MgZn₂S₃ (space group I4̄m2, No. 119) was studied in PBEsol (remark: without LO-TO splitting), where its highest phonon wavenumber at q = 0 (without LO–TO splitting) equals 386 1/cm.
Within PBEsol, PbTiO₃ (space group P4mm, No. 99) ((001) in-plane biaxial strain of +2.25%) (remark: without LO-TO splitting) is found to have a highest phonon wavenumber at q = 0 (without LO–TO splitting) of 598 1/cm. In experiments on unstrained PbTiO3 (tetragonal, P4mm), the highest zone-centre phonon is 794 cm⁻¹ (single crystal, A1(LO3) mode, Raman).
fluorite-type SrF₂ ((001) in-plane biaxial strain of -1.6%) was studied in LDA (remark: without LO-TO splitting), where its highest phonon wavenumber at q = 0 (without LO–TO splitting) equals 322 1/cm. Measurements on unstrained SrF2 (fluorite, Fm-3m) find a highest zone-centre phonon of 383 cm⁻¹ (300 K).
ScInN2 (space group P3m1) was studied in PBEsol (remark: without LO-TO splitting), where its highest phonon wavenumber at q = 0 (without LO–TO splitting) equals 619 1/cm.
Within PBEsol, ordered Hf₀.₅Zr₀.₅B (space group P4/mmm, No. 123) (remark: without LO-TO splitting) is found to have a highest phonon wavenumber at q = 0 (without LO–TO splitting) of 557 1/cm.
rock-salt PbSe (space group Fm-3m) (-0.8% biaxial strain in the (001) plane) was studied in PBEsol (remark: without LO-TO splitting), where its highest phonon wavenumber at q = 0 (without LO–TO splitting) equals 61 1/cm. In experiments on unstrained PbSe (NaCl type, Fm-3m), the zone-centre TO phonon is 44 cm⁻¹ (77 K).
inverse perovskite Ba₃PbO (space group Pm3̄m, No. 221) was studied in PET-OMAD-S (machine-learned potential) (remark: without LO-TO splitting), where its highest phonon wavenumber at q = 0 (without LO–TO splitting) equals 148 1/cm.
Within PBEsol, TaNbSi (space group P3m1, No. 156) (remark: without LO-TO splitting) is found to have a highest phonon wavenumber at q = 0 (without LO–TO splitting) of 423 1/cm.
Within LDA, stishovite (SiO₂) (remark: without LO-TO splitting) is found to have a highest phonon wavenumber at q = 0 (without LO–TO splitting) of 945 1/cm. As measured, it has a highest zone-centre phonon of 967 cm⁻¹ (rutile (stishovite), Raman scattering).
Within PBEsol, LiAlGe (space group P4/nmm, No. 129) (remark: without LO-TO splitting) is found to have a highest phonon wavenumber at q = 0 (without LO–TO splitting) of 349 1/cm.
B2 AuZn (at p = 5 GPa) was studied in PBEsol (remark: without LO-TO splitting), where its highest phonon wavenumber at q = 0 (without LO–TO splitting) equals 158 1/cm.
Within LDA, α-Hf (at p = 1.5 GPa) (remark: without LO-TO splitting) is found to have a highest phonon wavenumber at q = 0 (without LO–TO splitting) of 116 1/cm.